Formula	Space group	Case	expt.	Functional	Remark	Result
BeB2S4	I-4	temperature: 300	-	HSE06	-	lattice contribution to the thermal conductivity at 300 K, maximum over all directions (Boltzmann transport, HSE06) 77.92 W/(m K); average isotopically pure lattice thermal conductivity at 300 K (BTE, HSE06) 66.76 W/(m K); fractional four-phonon scattering rate Γ$_{4}$/Γ$_{tot}$ of heat-carrying phonons at 300 K from the HSE06 Boltzmann transport equation (BTE) 2.2 %; phonon MFP at 50% of cumulative κ$_{L}$ at 300 K from the HSE06 Boltzmann transport equation 177.7 nm; lattice thermal conductivity κ$_{a}$ at 300 K (Boltzmann transport, HSE06 hybrid functional) 56.47 W/(m K); HSE06-BTE κ$_{l}$ ∥ b at 300 K 56.47 W/(m K)
NiMnB₂O₆	R3̄	-	-	r2SCAN+U	-	mean atomic volume 8.6 Å³ per atom
Si$_{2}$P$_{2}$S	Imm2, No. 44	-	-	r2SCAN	-	magnetic moment 0.00 μB/atom
CoGeTe	P2$_{1}$/c, No. 14	-	-	Boltzmann transport in two models of scattering (r2SCAN's bands fitted to HSE06's, with spin-orbit coupling)	-	two-signed thermopower at 600 K 15 μV/K
IrRhTiHfLi$_{2}$GeSi	R3m, No. 160	temperature: 300	-	r2SCAN	-	lattice thermal conductivity along the c axis at 300 K (BTE, r2SCAN) 7.43 W/(m K)
MgCdSn2O6	R3	-	-	HSE06	-	ΔH$_{f}$ -1.78 eV/atom
alpha-WSnO$_{4}$	-	-	volume = 13.65 Å³/atom (diffraction)	HSE06	-	mean atomic volume 13.9 Å³ per atom
InGa12AlN14	Pmc21	-	-	r2SCAN	-	bulk modulus K 193 GPa
Nb$_{4}$Ti	I4/m, No. 87	-	-	PBEsol with the coupling to phonons	-	electronic specific heat coefficient γ 48.23 mJ/(mol K²)
Tc$_{2}$NbHf$_{4}$ScO	P4/mmm, No. 123	-	-	r2SCAN	-	shear elastic modulus 71 GPa; elastic modulus (E) 185 GPa
SnAuNi$_{2}$Sc$_{3}$Sb$_{2}$	P3m1, No. 156	-	-	r2SCAN	-	magnetic moment 0.00 μB/atom
Ti4O5	I4/m	double counting: following, kelvin: 600	-	r2SCAN+DMFT at 600 K	-	magnetic-ion contribution to the states at the poorer edge of the DMFT gap (0 if there is no gap or a wide band sets it) 0.00 %
Ge$_{5}$Te$_{2}$	P$\bar{4}$m2, No. 115	-	-	rev-vdW-DF2	-	density 5.32 g/cm^3; energy relative to competing phases 95 meV atom⁻¹; DOS at the Fermi level 0.26 per eV per atom
LiBe5NOF12	Cm	-	-	HSE06+D3	-	ΔH$_{f}$ -2.87 eV/atom
BeCaSi	P$\bar{6}$m2, No. 187	-	-	r2SCAN+rVV10	-	magnetic moment 0.00 μB/atom
ThBi$_{2}$La$_{3}$HO$_{3}$	Pmm2, No. 25	-	-	HSE06	without spin-orbit coupling	theoretical band-gap energy 0.20 eV
K2NiF4-type SnBa$_{2}$O$_{4}$	-	bands: hse06, direction: fastest, kelvin: 300, field: 100, length: 50	-	ensemble Monte Carlo (on r2SCAN's valleys corrected by HSE06)	-	electron v$_{d}$,max 1.68 10⁷ cm/s; E-field to attain 90% of max. electron velocity 450 kV/cm; relative decrease in electron velocity between the peak-velocity field and twice that field 18 %; drift velocity of electrons in an electric field of 100 kV/cm 0.63 10⁷ cm/s; mean electron energy ⟨E⟩ (F = 100 kV/cm) 0.047 eV; electron ⟨v⟩ over the first 50 nm travelled at F = 100 kV/cm 0.61 10⁷ cm/s
AlYSe$_{2}$Cl$_{2}$	P2/c, No. 13	-	-	r2SCAN	-	density 3.19 g/cm^3; energy relative to competing phases 21 meV atom⁻¹; E$_{coh}$ 4.43 eV/atom
InPSe₂S₂	P4̄	-	-	DD-r2SCANH with spin-orbit coupling	-	lowest direct band-to-band transition energy minus band gap in DD-r2SCANH 0.21 eV
InPd$_{2}$Ca	Fm$\bar{3}$m, No. 225	-	-	r2SCAN, from the optical spectrum	-	Drude plasma frequency 6.90 eV
TiW18O38	P3	-	-	r2SCAN	-	theoretical direct band gap 0.83 eV; bandgap calculated with spin–orbit coupling (SOC) 0.75 eV
Zn$_{2}$Cu$_{4}$Sr(110) slab	P2$_{1}$/c, No. 14	-	-	r2SCAN	-	surface energy per unit area 0.94 J/m^2
WV$_{3}$	Pm$\bar{3}$n, No. 223	-	-	r2SCAN	-	ΔH$_{f}$ 0.06 eV/atom
NiTiSb	P6$_{3}$mc, No. 186	-	-	r2SCAN+rVV10	-	magnetic moment 0.00 μB/atom
Co$_{2}$CaGeO$_{6}$	R$\bar{3}$, No. 148	-	-	DD-r2SCANH with spin-orbit coupling	-	theoretical band-gap energy 5.87 eV
NbTaK$_{2}$O$_{6}$	R3m, No. 160	-	-	a fit to the RPA's screening (on r2SCAN's bands)	-	range-separation parameter μ 1.41 Å⁻¹
KBi(IO3)3(OH)	P-1	-	-	r2SCANh	without LO-TO splitting	ω$_{max}$(Γ) 3816 cm^-1
SrSeF(001) slab	C2/m, No. 12	-	-	r2SCAN+U	-	E$_{vac}$ − E$_{VBM}$ 6.15 eV
PdLiH$_{3}$	Pm$\bar{3}$m, No. 221	-	-	PBEsol	-	shear elastic modulus 42 GPa; elastic modulus (E) 109 GPa
CuCsO	I4/mmm, No. 139	temperature: 300	-	Boltzmann equation in the hybrid HSE06	-	HSE06-BTE ⟨κ$_{l}$⟩ at 300 K 0.83 W/(m K); smallest principal value of the HSE06 BTE lattice thermal conductivity tensor at 300 K 0.81 W/(m K); κ$_{L}$ anisotropy (max/min) at 300 K from the HSE06 phonon BTE 1.09; mode-averaged phonon linewidth normalized by frequency at 300 K with the HSE06 hybrid functional 4.5 %; relative coherence contribution to the lattice thermal conductivity at 300 K (HSE06) 18 %
BiIO$_{7}$S	P2$_{1}$/c, No. 14	window: 700 1400	-	r2SCAN+rVV10	-	position of the strongest Raman peak between 700 and 1400 cm⁻¹ 708 cm^-1; differential Raman cross-section per unit volume of the most intense peak between 700 and 1400 cm⁻¹ 963.1 10⁻⁹ per cm and steradian; total Raman scattering efficiency in the 700–1400 cm⁻¹ range (excluding LO modes) 1841.3 10⁻⁹ per cm and steradian; Raman area ratio A$_{peak}$/A$_{total}$ (strongest peak within 700–1400 cm⁻¹ over full spectrum) 28 %; maximum zone-center phonon frequency without the nonanalytic correction 1161 cm^-1
chalcopyrite SnMgSb$_{2}$	-	-	-	HSE06+D3	-	theoretical direct band gap 1.25 eV; density 4.88 g/cm^3; energy relative to competing phases 83 meV atom⁻¹